Calculated properties

crystal	space group	system	theory	remark	result	measured
tetragonal Ge1 Hg1 La2 O6	P4/mmm	-	MACE-MPA-0 (machine-learned potential)	-	volume 14 Å³ per atom	-
hexagonal close-packed Ni	-	-	r2SCAN	doubtful	density of states at the Fermi level 1.582 states/eV per atom	-
CaGa2C2	P2/m	-	MACE-MPA-0 (machine-learned potential)	-	volume 15 Å³ per atom	-
monoclinic tantalum nickel silicide Ta3NiSi4	Pm	-	RPBE	-	volume 15 Å³ per atom	-
GeSi3	P2/m	-1% uniaxial strain along [100]	PBE	without LO-TO splitting	top optical phonon 491 cm⁻¹	Si0.75Ge0.25 (diamond-type random alloy, Fd-3m): highest zone-centre phonon = 502 cm⁻¹ (film, 300 K, Raman scattering)
NaCl-type SnSb	-	+1.6% biaxial strain in the (001) plane	SevenNet-l3i5 (machine-learned potential)	without LO-TO splitting	top optical phonon 36 cm⁻¹	-
In2AlP2As	P3m1	at 0.5 GPa	MACE-MPA-0 (machine-learned potential)	-	volume 25 Å³ per atom	-
wurtzite AlN	-	+0.8% biaxial strain in the (10-10) plane	LDA	-	volume 10 Å³ per atom	unstrained AlN (P63mc): volume = 10.43 Å³/atom (diffraction)
Cd3MgS2Se2	P3m1	-	PBE	without LO-TO splitting	top optical phonon 296 cm⁻¹	-
chalcopyrite AgGaS2	-	+1% biaxial strain in the (001) plane	PET-OMAD-S+D3(BJ) (machine-learned potential)	-	energy relative to the unstrained cell 0.833 meV/atom; mean in-plane stress, positive in tension 0.606 GPa	-
rhombohedral lanthanum lead tin oxide La2PbSnO6	R-3	-1% biaxial strain in the (0001) plane	MACE-MPA-0+D3(BJ) (machine-learned potential)	-	volume 16 Å³ per atom	-
tetragonal magnesium zinc oxide MgZnO2	P4/mmm	-	PET-OMAD-S+D3(BJ) (machine-learned potential)	-	volume 9 Å³ per atom	-
tetragonal intermetallic Mo2CoNi	P4/mmm	-	PBEsol	doubtful	volume 13 Å³ per atom	-
rutile SnO2	-	+2% uniaxial strain along [100], other dimensions held	PBE+D3	-	computed band gap 0.7 eV	unstrained SnO2 (tetragonal, P42/mnm): band gap = 3.6 eV
tetragonal lanthanum scandium titanium oxide La2ScTiO6	P4/mmm	-	PBE	-	energy of formation -3.3 eV per atom	-
Pt2Cu3	R-3m	-	PET-OMat-S (machine-learned potential)	-	bulk modulus 181 GPa	-
ZnSnN2	P3m1	-	revPBE	-	computed band gap 0.0 eV	-
tetragonal tin silicide SnSi9	I-4	on the lattice of GeSi9	PBEsol	-	hole mass (harmonic mean over directions) 0.217 m_e	-
hafnium titanium sulfide Hf2TiS6	-	2D sheet, +1% biaxial strain in its plane	HSE06	-	electron affinity 5.2 eV	-
trigonal tungsten molybdenum nitride W3Mo5N8	P-3m1	-2% uniaxial strain along [1-100]	PET-OMat-S (machine-learned potential)	-	energy relative to the unstrained cell 6.448 meV/atom; uniaxial stress, positive in tension -9.886 GPa	-
tetragonal potassium lanthanum tin oxide KLaSn2O6	P4/mmm	+2.25% shear strain between [110] and [001]	PBEsol	-	energy relative to the unstrained cell 1.513 meV/atom; shear stress 1.760 GPa	-
SnSiC2	P-4m2	+3% biaxial strain in the (110) plane, other dimensions held	PBE+D3	doubtful	energy relative to the unstrained cell 27.51 meV/atom; mean in-plane stress, positive in tension 10.61 GPa	-
SrMnO3	P63/mmc	-	PET-OMat-S (machine-learned potential)	-	volume 13 Å³ per atom	-
PtCoAl4	I422	-	EAM (force field)	doubtful: it relaxed to a cell whose proportions differ from the given one's by over 8%	lowest optical phonon at the zone centre (negative if imaginary) 51.27 cm⁻¹	-
Sc2Ru3Ni3C2	P-4m2	+1% biaxial strain in the (001) plane	PBE	-	strain normal to the (001) plane -0.772 %	-
hexagonal thorium ruthenium silicide ThRu3Si2	P6/mmm	+3% biaxial strain in the (11-20) plane, other dimensions held	r2SCAN	-	density of states within about 0.2 eV of the Fermi level 0.665 states/eV per atom; energy relative to the unstrained cell 42.15 meV/atom; mean in-plane stress, positive in tension 12.54 GPa	-
LiOH	P4/nmm	-0.8% uniaxial strain along [110]	PET-MAD-S 1.6+D3(BJ) (machine-learned potential)	-	volume 8 Å³ per atom	unstrained LiOH (P4/nmm): volume = 9.08 Å³/atom (diffraction)
cubic intermetallic TiNiAl2	Fm-3m	-	PBEsol	doubtful	bulk modulus 132 GPa	-
beta-Si3N4	-	-2% biaxial strain in the (0001) plane	PET-OMat-S+D3(BJ) (machine-learned potential)	-	energy relative to the unstrained cell 14.32 meV/atom; mean in-plane stress, positive in tension -11.16 GPa	-
tetragonal tungsten rhenium oxide WReO6	P4/mmm	-	revPBE	-	volume 14 Å³ per atom	-
monoclinic calcium lanthanum titanium oxide CaLa2TiO6	P21/c	+1.5% uniaxial strain along [010], other dimensions held	PBEsol	doubtful	hole mass (harmonic mean over directions) 2.801 m_e	-
orthorhombic Ag1 N1 O2	Imm2	+2.4% uniaxial strain along [100], other dimensions held	PET-MAD-S 1.6+D3(BJ) (machine-learned potential)	without LO-TO splitting	top optical phonon 1291 cm⁻¹	-